Computed values

compound  symmetry  measured  functional  mean atomic volume [Å³/atom]
WOCl4  I4  volume 23.94 Å³/atom (diffraction)  optB88-vdW  23.3